Calculations on CsSrInBr6 [P312] with r²SCAN+rVV10 yield a volume of 41.3 A^3/atom.
With r2SCAN, we obtain for CaGe(BO3)2 [C2/c, No. 15] a volume of 10.2 A^3/atom.
Calculations on CrNiRh4Ga2 [P4/mmm, No. 123] with r2SCAN yield a volume of 13.3 A^3/atom.
With r2SCAN, we obtain for DyCo(CN)6 [P6_3/mmc, No. 194] a volume of 22.1 A^3/atom.
With r²SCAN+U+rVV10, we obtain for NaMnCl4 [C2/c] a volume of 23.5 A^3/atom.
With r²SCAN+rVV10, we obtain for Tl5RhO4 [C2/m, No. 12] a volume of 18.7 A^3/atom.
With r2SCAN, we obtain for YbHg2 [P6/mmm] a volume of 24.3 A^3/atom. Experimentally, YbHg2 (P-3m1) has a volume of 24.45 Å³/atom (diffraction).
With r2SCAN, we obtain for SrCaSi2 [Amm2] a volume of 25.8 A^3/atom.
With r2SCAN, we obtain for K2InPuO6 [Fm-3m] a volume of 14.4 A^3/atom.
Calculations on BiSc2O2 [I4/mmm, No. 139] with r2SCAN yield a volume of 17.1 A^3/atom.
With r2SCAN, we obtain for Ca4PtAg3 [P4/mmm, No. 123] a volume of 23.9 A^3/atom.
With r2SCAN, we obtain for Dy3Ru4Al12 [P6_3/mmc, No. 194] a volume of 16.6 A^3/atom.